formula  space group  theory  result  measured
Cl₂O₅W₂  No. 35  hybrid DFT (HSE06)  calculated least direct gap 2.67 eV  -
anti-K2NiF4-type OSb₂Sr₄  -  hybrid DFT (HSE06)  calculated least direct gap 1.69 eV  -
CuF₂O₂Ta  No. 63  DFT (r2SCAN)  calculated least direct gap 1.07 eV  -
BaN₆  No. 12  hybrid DFT (HSE06)  calculated least direct gap 4.63 eV; density 3.35 g/cm³  BaN6 (P21/m): density = 3.22 g/cm³
AgAuCs₃I₅  No. 9  hybrid DFT (HSE06)  calculated least direct gap 3.16 eV; calculated band gap with spin-orbit coupling 2.95 eV  -
Cu₂Te₄ThTl₂  No. 12  hybrid DFT (HSE06)  calculated least direct gap 1.04 eV  -
BBe₂F₂O₃Rb  No. 155  r2SCAN+rVV10  calculated least direct gap 6.84 eV  optical gap = 8.18 eV (UV absorption edge)
K₄Pt₃  No. 166  hybrid DFT (HSE06)  calculated least direct gap 1.08 eV  -